Computed values

When titanium nitride (TiN) is calculated with MEAM (force field), the cell volume per atom is 10 Å^3/atom. When TiN (Fm-3m) is measured, the volume is 9.49 Å³/atom (diffraction).
When the (110) facet of orthorhombic GeSiO$_4$ [#20] (film thickness 15.0 Å) is calculated with DFT (LDA), the IP is 8.5 eV.